DFT (PBEsol) run on Al1 Ga1 Sb2 in Pmc2_1, no. 26 finished: hole effective mass mh* harmonically averaged over directions = 0.116 m₀
r²SCAN+rVV10 run on CrB in Cmcm finished: volume = 8.2 A^3/atom; vs experiment: volume = 8.55 Å³/atom (diffraction)